DFT results

With GGA-PBE, we obtain for CsCl-type RhAl a formation energy of -1.08 eV atom⁻¹. In experiments on it, the formation enthalpy is -212.7 kJ/mol, or -1.102 eV/atom (powder, direct synthesis calorimetry).